DFT results

rock-salt LaS, +1% biaxial strain in the (001) plane; r²SCAN; e-ph resistivity at 300 K (I ∥ ab) 19.34 uOhm cm; e-ph resistivity at 300 K (I ∥ c) 17.68 uOhm cm; electron-phonon mass enhancement parameter λ 0.441; electronic mean free path at T = 300 K 6.411 nm [expt.: unstrained LaS (Fm-3m): resistivity 25 μΩ cm (295 K); unstrained LaS (cubic, Fm-3m): resistivity 25 μΩ cm]
L12 Ir₃Zr, +3% biaxial strain in the (001) plane, other dimensions held; PBEsol; e-ph resistivity at 300 K (I ∥ ab) 13.53 uOhm cm; e-ph resistivity at 300 K (I ∥ c) 12.59 uOhm cm; electron-phonon mass enhancement parameter λ 0.419; electronic mean free path at T = 300 K 7.995 nm
alpha-Sc, -3% uniaxial strain along [0001]; r²SCAN; e-ph resistivity at 300 K (I ∥ ab) 69.27 uOhm cm; e-ph resistivity at 300 K (I ∥ c) 28.53 uOhm cm; electron-phonon mass enhancement parameter λ 0.570; electronic mean free path at T = 300 K 2.189 nm [expt.: unstrained Sc (α, hcp (A3), P63/mmc): resistivity 64.2 μΩ cm (in the basal plane, 298 K); unstrained Sc (α, hcp, P63/mmc): resistivity 28.7 μΩ cm (along c, 298 K)]
CHfW (P3m1); PBEsol (remark: doubtful); e-ph resistivity at 300 K (I ∥ ab) 93.19 uOhm cm; e-ph resistivity at 300 K (I ∥ c) 86.68 uOhm cm; electron-phonon mass enhancement parameter λ 0.206; electronic mean free path at T = 300 K 5.532 nm
Al₂Pt (P3̄m1); PBEsol; e-ph resistivity at 300 K (I ∥ ab) 9.152 uOhm cm; e-ph resistivity at 300 K (I ∥ c) 6.820 uOhm cm; electron-phonon mass enhancement parameter λ 0.328; electronic mean free path at T = 300 K 14.03 nm
δ-TiH2 (Fm-3m), -4.5% biaxial strain in the (001) plane; PBEsol; e-ph resistivity at 300 K (I ∥ ab) 14.60 uOhm cm; e-ph resistivity at 300 K (I ∥ c) 21.82 uOhm cm; electron-phonon mass enhancement parameter λ 0.179; electronic mean free path at T = 300 K 11.49 nm [expt.: unstrained TiH2 (Fm-3m): resistivity 71 μΩ cm (polycrystal, 298 K, AC impedance at 10 Hz)]
HfMoN₂ (P6̄m2); PBEsol (remark: doubtful); e-ph resistivity at 300 K (I ∥ ab) 39.58 uOhm cm; e-ph resistivity at 300 K (I ∥ c) 255.6 uOhm cm; electron-phonon mass enhancement parameter λ 0.287; electronic mean free path at T = 300 K 6.683 nm
AlB2-type MgB2 (P6/mmm); PBEsol (remark: doubtful); e-ph resistivity at 300 K (I ∥ ab) 6.007 uOhm cm; e-ph resistivity at 300 K (I ∥ c) 5.663 uOhm cm; electron-phonon mass enhancement parameter λ 0.599 [expt.: resistivity 9.6 μΩ cm (polycrystal, 300 K), electron–phonon coupling constant 0.89 (polycrystal, 87.7% dense, by McMillan's formula, McMillan formula with Tc = 39 K)]
Ba (Im3̄m), +2.4% uniaxial strain along [111]; PBEsol; e-ph resistivity at 300 K (I ∥ ab) 31.42 uOhm cm; e-ph resistivity at 300 K (I ∥ c) 29.93 uOhm cm; electron-phonon mass enhancement parameter λ 0.266; electronic mean free path at T = 300 K 9.692 nm [expt.: unstrained Ba (bcc, Im-3m): resistivity 36 μΩ cm (273 K), resistivity 34 μΩ cm (300 K)]
TiAl3-type Ga₃Ta; PBEsol; e-ph resistivity at 300 K (I ∥ ab) 26.85 uOhm cm; e-ph resistivity at 300 K (I ∥ c) 29.33 uOhm cm; electron-phonon mass enhancement parameter λ 0.169; electronic mean free path at T = 300 K 17.30 nm
body-centered tetragonal In; PBEsol; e-ph resistivity at 300 K (I ∥ ab) 7.558 uOhm cm; e-ph resistivity at 300 K (I ∥ c) 8.079 uOhm cm; electron-phonon mass enhancement parameter λ 0.926; electronic mean free path at T = 300 K 9.433 nm [expt.: resistivity 8.33 μΩ cm (in the basal plane, 298 K), resistivity 8 μΩ cm (tetragonal, single crystal, along c, 298 K), electron–phonon coupling constant 0.81]
δ-Al₃Ni₂; PBEsol; e-ph resistivity at 300 K (I ∥ ab) 4.659 uOhm cm; e-ph resistivity at 300 K (I ∥ c) 6.562 uOhm cm; electron-phonon mass enhancement parameter λ 0.136; electronic mean free path at T = 300 K 28.56 nm
γ-H₂V (Fm3̄m), -1% biaxial strain in the (001) plane; PBEsol; e-ph resistivity at 300 K (I ∥ ab) 12.16 uOhm cm; e-ph resistivity at 300 K (I ∥ c) 10.96 uOhm cm; electron-phonon mass enhancement parameter λ 0.308; electronic mean free path at T = 300 K 6.102 nm
4H-Ag (P63/mmc), -4.5% biaxial strain in the (0001) plane, other dimensions held; PBEsol; e-ph resistivity at 300 K (I ∥ ab) 1.331 uOhm cm; e-ph resistivity at 300 K (I ∥ c) 1.452 uOhm cm; electron-phonon mass enhancement parameter λ 0.104; electronic mean free path at T = 300 K 61.33 nm [expt.: unstrained Ag (Fm-3m): resistivity 1.59 μΩ cm (DC), resistivity 1.6 μΩ cm (bulk), electron–phonon coupling constant 0.11 (tunnelling)]
TiAl (I41/amd); r²SCAN; e-ph resistivity at 300 K (I ∥ ab) 28.89 uOhm cm; e-ph resistivity at 300 K (I ∥ c) 21.80 uOhm cm; electron-phonon mass enhancement parameter λ 0.189; electronic mean free path at T = 300 K 9.160 nm [expt.: TiAl (P4/mmm): resistivity 31 μΩ cm (295 K); TiAl (phase not stated): resistivity 48.5 μΩ cm (fused sample)]
Ir, +1.5% biaxial strain in the (001) plane; PBEsol; e-ph resistivity at 300 K (I ∥ ab) 4.805 uOhm cm; e-ph resistivity at 300 K (I ∥ c) 4.993 uOhm cm; electron-phonon mass enhancement parameter λ 0.428; electronic mean free path at T = 300 K 8.215 nm [expt.: unstrained Ir (Fm-3m): resistivity 4.7 μΩ cm (polycrystal, 273 K, handbook value), resistivity 4.71 μΩ cm (wrought metal), electron–phonon coupling constant 0.34 (by McMillan's formula, inverted McMillan formula from Tc and the Debye temperature)]
Ag₃Sb (P3̄m1); PBEsol (remark: doubtful); e-ph resistivity at 300 K (I ∥ ab) 8.744 uOhm cm [expt.: Ag3Sb (phase not stated): resistivity 108 μΩ cm]
AuGeLu (P6₃mc), at 4 GPa; PBEsol (remark: doubtful); e-ph resistivity at 300 K (I ∥ ab) 50.13 uOhm cm; e-ph resistivity at 300 K (I ∥ c) 116.5 uOhm cm; electron-phonon mass enhancement parameter λ 0.162; electronic mean free path at T = 300 K 18.97 nm [expt.: AuGeLu (P63mc) at ambient pressure: resistivity 90 μΩ cm (polycrystal, 300 K)]
C₃Hf₂Ta (P3̄m1), on the lattice of TaNb2C3; PBEsol; e-ph resistivity at 300 K (I ∥ ab) 13.92 uOhm cm; e-ph resistivity at 300 K (I ∥ c) 12.16 uOhm cm; electron-phonon mass enhancement parameter λ 0.392; electronic mean free path at T = 300 K 9.901 nm
Al₂CoRu (P4/mmm), 1 + 1 superlattice; r²SCAN; e-ph resistivity at 300 K (I ∥ ab) 7.561 uOhm cm; e-ph resistivity at 300 K (I ∥ c) 5.614 uOhm cm; electron-phonon mass enhancement parameter λ 0.204; electronic mean free path at T = 300 K 18.74 nm
AuGa₂ (Fm3̄m), +3% biaxial strain in the (001) plane, other dimensions held; r²SCAN; e-ph resistivity at 300 K (I ∥ ab) 11.65 uOhm cm; e-ph resistivity at 300 K (I ∥ c) 12.55 uOhm cm; electron-phonon mass enhancement parameter λ 0.641; electronic mean free path at T = 300 K 9.250 nm [expt.: unstrained AuGa2 (Fm-3m): resistivity 13 μΩ cm (295 K, quoted from Jan et al.), resistivity 12.9 μΩ cm (293 K, quoted from Jan and Pearson); unstrained AuGa2 (fluorite, Fm-3m): electron–phonon coupling constant 0.442 (single crystal, by McMillan's formula, from measured Tc, assuming mu* = 0.1)]
N₄Nb₃Ta (P6̄m2), on the lattice of Nb3VN4; PBEsol; e-ph resistivity at 300 K (I ∥ ab) 13.59 uOhm cm; e-ph resistivity at 300 K (I ∥ c) 11.45 uOhm cm; electron-phonon mass enhancement parameter λ 0.182; electronic mean free path at T = 300 K 17.19 nm
N₄TiZr₃ (P4/mmm), on the lattice of HfZr3N4; PBEsol; e-ph resistivity at 300 K (I ∥ ab) 38.07 uOhm cm; e-ph resistivity at 300 K (I ∥ c) 28.63 uOhm cm; electron-phonon mass enhancement parameter λ 1.610; electronic mean free path at T = 300 K 2.642 nm
hcp Cd; PBEsol; e-ph resistivity at 300 K (I ∥ ab) 7.271 uOhm cm; e-ph resistivity at 300 K (I ∥ c) 9.025 uOhm cm; electron-phonon mass enhancement parameter λ 0.432; electronic mean free path at T = 300 K 16.32 nm [expt.: resistivity 6.8 μΩ cm (hexagonal, single crystal, in the basal plane, 293 K), resistivity 7.73 μΩ cm (along c, near 273 K (temperature printed as 237 K)), electron–phonon coupling constant 0.4 (empirical, from tunnelling, Tc and specific heat)]
MoNbSi (P3m1), on the lattice of TaNbSi; r²SCAN; e-ph resistivity at 300 K (I ∥ ab) 36.78 uOhm cm; e-ph resistivity at 300 K (I ∥ c) 42.74 uOhm cm; electron-phonon mass enhancement parameter λ 1.107; electronic mean free path at T = 300 K 2.720 nm
AuGeSc (P6₃mc), +0.5% biaxial strain in the (0001) plane; PBEsol (remark: doubtful); e-ph resistivity at 300 K (I ∥ ab) 45.23 uOhm cm; e-ph resistivity at 300 K (I ∥ c) 123.0 uOhm cm; electron-phonon mass enhancement parameter λ 0.220; electronic mean free path at T = 300 K 41.11 nm [expt.: unstrained AuGeSc (P63mc): resistivity 60 μΩ cm (polycrystal, 300 K)]
MoW₄ (R3̄m); PBEsol; e-ph resistivity at 300 K (I ∥ ab) 5.454 uOhm cm; e-ph resistivity at 300 K (I ∥ c) 5.409 uOhm cm; electron-phonon mass enhancement parameter λ 0.304; electronic mean free path at T = 300 K 15.83 nm
Mo₃Ta (P4/mmm); r²SCAN; e-ph resistivity at 300 K (I ∥ ab) 4.569 uOhm cm; e-ph resistivity at 300 K (I ∥ c) 4.512 uOhm cm; electron-phonon mass enhancement parameter λ 0.249; electronic mean free path at T = 300 K 18.98 nm
D022 NbPd₃; PBEsol; e-ph resistivity at 300 K (I ∥ ab) 10.93 uOhm cm; e-ph resistivity at 300 K (I ∥ c) 18.35 uOhm cm; electron-phonon mass enhancement parameter λ 0.233; electronic mean free path at T = 300 K 12.12 nm
omega-phase Ti; PBEsol; e-ph resistivity at 300 K (I ∥ ab) 50.94 uOhm cm; e-ph resistivity at 300 K (I ∥ c) 50.21 uOhm cm; electron-phonon mass enhancement parameter λ 0.471; electronic mean free path at T = 300 K 3.213 nm [expt.: Ti (P63/mmc): resistivity 48 μΩ cm (single crystal, along c, 273 K), electron–phonon coupling constant 0.38 (empirical, from tunnelling, Tc and specific heat); Ti (hcp (α), P63/mmc): resistivity 46.9 μΩ cm (single crystal, in the basal plane, 300 K)]
AlB2-type B₂Ti, at 1.5 GPa; PBEsol; e-ph resistivity at 300 K (I ∥ ab) 5.881 uOhm cm; e-ph resistivity at 300 K (I ∥ c) 7.399 uOhm cm; electron-phonon mass enhancement parameter λ 0.114; electronic mean free path at T = 300 K 41.93 nm [expt.: B2Ti (P6/mmm) at ambient pressure: resistivity 7 μΩ cm, resistivity 6.5 μΩ cm (single crystal, along c, 293 K)]
bcc Li, -0.75% biaxial strain in the (111) plane; r²SCAN; e-ph resistivity at 300 K (I ∥ ab) 9.893 uOhm cm; e-ph resistivity at 300 K (I ∥ c) 10.20 uOhm cm; electron-phonon mass enhancement parameter λ 0.440; electronic mean free path at T = 300 K 12.82 nm [expt.: unstrained Li (Im-3m): resistivity 8.55 μΩ cm (273 K, conductivity), resistivity 8.6 μΩ cm (293 K); unstrained Li (phase not stated): electron–phonon coupling constant 0.25 (point-contact (transport-like) lambda, free-electron model, point-contact spectroscopy)]